At the LDA level, rocksalt NaBr (space group Fm-3m) shows a bulk modulus B_0 of 27 GPa. In experiments on it, the bulk modulus is 19.9 GPa (NaCl structure, 298 K, adiabatic).

According to PET-OMAD-S (machine-learned potential), tetragonal CsO₂ has a bulk modulus B_0 of 25 GPa.

At the GGA-PBE level, ZnIn₂ (space group Fm-3m) shows a bulk modulus B_0 of 44 GPa.

According to PET-OMat-S (machine-learned potential), calcite LuBO3 (space group R-3c) has a bulk modulus B_0 of 149 GPa.

According to GGA-PBEsol, NiRhAl₂ (space group P4/mmm) has a bulk modulus B_0 of 190 GPa.

According to PET-OMAD-S (machine-learned potential), SiC (space group P3m1) has a bulk modulus B_0 of 213 GPa. In the lab, SiC (phase not stated) shows a bulk modulus of 220 GPa (approximate).

According to GGA-PBEsol, half-Heusler HfPtGe (-1% biaxial strain in the (110) plane) has a bulk modulus B_0 of 173 GPa.

At the GGA-PBEsol level, D022 NbAl₃ shows a bulk modulus B_0 of 134 GPa.

At the GGA-PBEsol level, TaWN (space group P3m1) shows a bulk modulus B_0 of 316 GPa.

According to r²SCAN, NbTiMo₂ (space group Cmmm) has a bulk modulus B_0 of 202 GPa.

At the PET-MAD-S 1.6 (machine-learned potential) level, MoSiC2 (space group R3m) shows a bulk modulus B_0 of 214 GPa.

At the GGA-PBEsol level, Ta (space group Im-3m) shows a bulk modulus B_0 of 209 GPa. Experiment gives it a bulk modulus of 200 GPa (300 K).

At the PET-OMAD-S (machine-learned potential) level, rocksalt ScAs (at 10 GPa) shows a bulk modulus B_0 of 128 GPa.

At the GGA-PBEsol level, LiI (space group P6₃mc) shows a bulk modulus B_0 of 16 GPa. In experiments on LiI (rock-salt, Fm-3m), the bulk modulus is 17.2 GPa.

According to GGA-PBEsol, W₂TaC₃ (space group P-6m2) has a bulk modulus B_0 of 371 GPa.

According to GGA-PBEsol, CaPd₂As₂ (space group I4/mmm) has a bulk modulus B_0 of 101 GPa.

At the PET-OMat-S (machine-learned potential) level, In₂GaAsSb₂ (space group I-4m2) shows a bulk modulus B_0 of 42 GPa.

According to r²SCAN, TaNbSi (space group P3m1) has a bulk modulus B_0 of 165 GPa.

At the PET-OMAD-S (machine-learned potential) level, CuAu-ordered GaP₀.₅As₀.₅ (space group P-4m2) shows a bulk modulus B_0 of 71 GPa.

According to GGA-PBEsol, LiBGeSe₄ (space group I-4) has a bulk modulus B_0 of 35 GPa.

At the GGA-PBEsol level, hexagonal diamond (C) shows a bulk modulus B_0 of 451 GPa. As measured, C (diamond) has a bulk modulus of 443 GPa (isothermal).

According to optB88-vdW, Na₂Zn (space group I4/mcm) has a bulk modulus B_0 of 22 GPa.

According to GGA-PBEsol, Al (at 3 GPa) has a bulk modulus B_0 of 97 GPa. Experimentally, Al (Fm-3m) at ambient pressure has a bulk modulus of 70 GPa.

At the GGA-PBE level, TaNb₂ (space group I4/mmm) shows a bulk modulus B_0 of 180 GPa.

According to GGA-PBEsol, Ir3Pd (space group Pm-3m) has a bulk modulus B_0 of 339 GPa.

According to PET-OMat-S (machine-learned potential), AlBNAs (space group R3m) has a bulk modulus B_0 of 143 GPa.

At the GGA-PBE level, ordered SrTe₀.₅Se₀.₅ (space group P4/mmm) shows a bulk modulus B_0 of 36 GPa.

According to GGA-PBEsol, Ga₂AlBN₄ (space group P-42m) has a bulk modulus B_0 of 227 GPa.

According to GGA-PBEsol, HfTaC (space group R3m) has a bulk modulus B_0 of 197 GPa.

At the PET-OMAD-S (machine-learned potential) level, HgZnSSe (space group P3m1) shows a bulk modulus B_0 of 58 GPa.

According to GGA-PBEsol, anatase TiO2 (space group I41/amd) (at 2.5 GPa) has a bulk modulus B_0 of 197 GPa. In the lab, TiO2 (I41/amd) shows a bulk modulus of 178 GPa (powder, high-pressure X-ray diffraction).

According to GGA-PBEsol, ZrTaSi (space group Ima2) has a bulk modulus B_0 of 176 GPa.